Simulation summary

monoclinic La4Fe4Si3Ge5 (space group Cm, #8)
functional: SevenNet-0 (machine-learned potential)
bulk elastic modulus: 87 GPa

Sn5Se5S (space group C2/m), (100) surface, 12.2 Å film
functional: HSE06
average DOS within approximately ±0.2 eV of the Fermi level: 0.410 states/eV per atom

cubic TmPt3 (space group Pm-3m, #221)
functional: SevenNet-l3i5 (machine-learned potential)
atomic volume: 17.1 Å^3/atom
experiment: volume 16.48 Å³/atom (diffraction)

hexagonal La3PdSn3Ge2 (space group P-62m, #189)
functional: PET-MAD-S 1.6 (machine-learned potential)
enthalpy of formation: -0.83 eV/atom